DFT results

With hybrid DFT (HSE06), we obtain for ScZrN₂ [P4/mmm, no. 123] a theoretical Eg of 0.00 eV. Calculations on Mg₅TiIr₆ [Immm, no. 71] with DFT-PBEsol yield a cell volume per atom of 14.6 Å³/atom. With DFT (r2SCAN), we obtain for tetragonal silicon(IV) sulfide [I4̄2d, no. 122] a unit-cell parameter a of 5.543 angstrom and a length of lattice vector c of 8.697 angstrom. In the lab, SiS2 (I-42d) shows a = 5.42, c = 8.718 Å (X-ray diffraction). With DFT-PBEsol, we obtain for BaMnAl₃ [Pm3̄m, no. 221] a unit-cell parameter a of 4.716 angstrom.